{"formula": "Tl2ZrO3", "sg": "Pnma", "xc": "r2SCAN meta-GGA", "cell volume per atom [Å³/atom]": 19.5}
{"formula": "rock-salt LaO", "sg": "Fm-3m", "xc": "r2SCAN meta-GGA", "cell volume per atom [Å³/atom]": 17.1}
{"formula": "γ-TiAl", "sg": "P4/mmm", "xc": "r2SCAN meta-GGA", "cell volume per atom [Å³/atom]": 16.1}
{"formula": "Na7Al3O8", "sg": "P-1", "xc": "r2SCAN meta-GGA", "cell volume per atom [Å³/atom]": 12.7, "observed": "volume = 12.83 Å³/atom (diffraction)"}
{"formula": "SrYF5", "sg": "C2/c", "xc": "r2SCAN meta-GGA", "cell volume per atom [Å³/atom]": 13.6}
{"formula": "ThTiGe3", "sg": "P6_3/mmc", "xc": "r2SCAN meta-GGA", "cell volume per atom [Å³/atom]": 19.8}
{"formula": "BaSrPb6", "sg": "P3m1", "xc": "r2SCAN meta-GGA", "cell volume per atom [Å³/atom]": 33.2}
{"formula": "TaNi", "sg": "R-3m", "xc": "r2SCAN meta-GGA", "cell volume per atom [Å³/atom]": 13.9}
{"formula": "L21 Ni2HfGa", "xc": "r2SCAN meta-GGA", "cell volume per atom [Å³/atom]": 13.7, "observed": "volume = 13.81 Å³/atom (diffraction)"}
{"formula": "CuCdGaS3", "sg": "C222_1", "xc": "r2SCAN meta-GGA", "cell volume per atom [Å³/atom]": 20.7}
{"formula": "Tb3Al", "sg": "Pm-3m", "xc": "r2SCAN meta-GGA", "cell volume per atom [Å³/atom]": 26.9}
{"formula": "CaO3", "sg": "Aea2", "xc": "r2SCAN+rVV10", "cell volume per atom [Å³/atom]": 11.9}